First-principles data

## Al-Zn compound Al3Zn in P63/mmc, no. 194
SevenNet-0 (machine-learned potential) results
Debye temperature from elastic constants: 256.9 K

## scandium aluminate in R3c, no. 161, Mg_Sc, 1/8 substitution
DFT (PBEsol) results
highest spin moment of any atom: 0.053 μB

## In4AlP3As2 in R3m, no. 160
DFT (LDA) results
minimum optical phonon frequency ω_min at the Γ point (imaginary modes negative): 34.59 1/cm

## In3GaN4 in Cm
DFT (PBEsol) results
atomic volume: 14 Å^3/atom

## NiFe in C2/m
DFT (PBE) results
net spin moment: 1.6 μB per atom
experiment: Fe0.5Ni0.5 (alloy, Fm-3m): saturation moment per atom 1.69 μB (experimental value quoted from Swartzendruber et al.)

## double perovskite LiLa2RuO6, (010) surface, 11.6 Å thick layer
DFT (PBE) results
remark: not the ground state
mean NN distance: 2.030 Å
vertical distance between the film's topmost and bottommost nuclei: 10.64 Å
minimum atomic pair distance r_min: 1.866 Å

## In2AsBi in P4mm, no. 99, ultrathin sheet, 3 monolayers
r2SCAN+D3(BJ) results
remark: doubtful
work function Φ: 4.3 eV

## Ag-Pd-Cu-Sn compound Ag4PdCuSn2 in Pm, no. 6, Zn_Pd, 1/4 substitution
DFT (PBEsol) results
electronic DOS in a window of about ±0.4 eV centered on the Fermi energy: 0.291 states/eV per atom

## CoNiCu in P3m1, (11-20) surface, 3.7 Å film
RPBE results
electronic DOS in a window of about ±0.2 eV centered on the Fermi energy: 1.234 states/eV per atom
electron spin polarization in an energy window around EF: -73.22 %
highest spin moment of any atom: 1.935 μB

## ordered In0.75Ga0.25Sb in Amm2, no. 38
r2SCAN+D3(BJ) results
bulk modulus K: 48 GPa

## TaWSe4 (tantalum tungsten selenide) in C2/m, no. 12, ultrathin sheet, 1-layer-thick film
r2SCAN+rVV10 results
work function Φ: 5.5 eV

## InAlAsSb in P3m1, (11-20) surface, 10.8 Å film
DFT (PBEsol) results
mean NN distance: 2.541 Å
vertical distance between the film's topmost and bottommost nuclei: 9.200 Å
minimum atomic pair distance r_min: 2.408 Å

## zinc silicon nitride in R3m, no. 160, (11-20) surface, 6.1 Å thick layer
DFT (PBE) results
remark: doubtful: it includes the strain energy of another functional's geometry
specific surface energy: 1.0 J/m²

## Y2Ti2GeSi in P4mm, no. 99, Sn_Ge, 1/4 substitution
DFT (PBE) results
remark: doubtful: it includes the strain energy of another functional's geometry
substitution energy E_sub: 0.7 eV

## ordered PbS0.5Se0.5 in C2/m, no. 12, (010) surface, 8.4 Å thick layer
HSE06@PBE results
calculated band-gap energy: 1.7 eV
experiment: bulk PbS0.5Se0.5 (alloy, Fm-3m): band gap 0.33 eV (300 K)

## rosiaite-type calcium metaantimonate
DFT (r2SCAN) results
lattice parameter a: 5.259 Å
c-axis lattice parameter: 5.040 Å
mass density: 5.222 g/cm3
mean NN distance: 2.040 Å
mean nearest-neighbour (NN) distance of antimony for a coordination number of 6: 1.994 Å
experiment: a = 5.23, c = 5.02 Å (PbSb2O6 type)